Computed values

## AgBiTe2 [R-3m, No. 166], started as R-3m
DFT-PBEsol results
V/N: 28.0 A^3/atom
experimental value: AgBiTe2 (P-3m1): volume 29.89 Å³/atom (diffraction)

## Ag2Li7Mg5Ni4 [Cm, No. 8], +0.5% biaxial strain in the (001) plane
DFT-PBEsol results
V/N: 14.9 A^3/atom